DFT results

Ag5Li3 [P4/mmm], at p = 9 GPa by PET-MAD-S 1.6 (machine-learned potential) → V/N 14.8 Å^3/atom
ordered In0.25Ga0.5Al0.25As [Pm], uniaxial [100] strain of -0.75% by PET-OMat-S (machine-learned potential) → V/N 25.1 Å^3/atom
Hf2O3 [C2/m], uniaxial [010] strain of -1.5% by PBEsol → V/N 12.6 Å^3/atom
C9Fe3O9Te2 [P-1], at 1 GPa by r²SCAN+rVV10 → V/N 15.2 Å^3/atom [expt.: C9Fe3O9Te2 (P-1) at ambient pressure: volume = 17.23 Å³/atom (diffraction)]
BaHfTa2O8 [P-3m1] by SCAN → V/N 17.8 Å^3/atom
RuCo3Si8 [Cmmm] by PBEsol → V/N 13.1 Å^3/atom
CoAu7 [Fm-3m] by EAM (force field) (remark: not the ground state) → V/N 16.3 Å^3/atom
In4Al3P4As3 [R3m], at p = 1.5 GPa by r2SCAN → V/N 24.0 Å^3/atom
C14H4S12 [P-1], +1% uniaxial strain along [010] by r²SCAN+D3(BJ) → V/N 15.2 Å^3/atom [expt.: unstrained C14H4S12 (P-1): volume = 15.67 Å³/atom (292 K, diffraction)]
87R-SiC [R3m] by SG4 → V/N 10.3 Å^3/atom [expt.: volume = 10.36 Å³/atom (diffraction)]
CaPb3 [Pm-3m], -1% (001) biaxial strain by LDA → V/N 27.3 Å^3/atom [expt.: unstrained CaPb3 (Pm-3m): volume = 29.25 Å³/atom (diffraction)]
Ti2Si2WC5 [P3m1] by PBEsol → V/N 11.9 Å^3/atom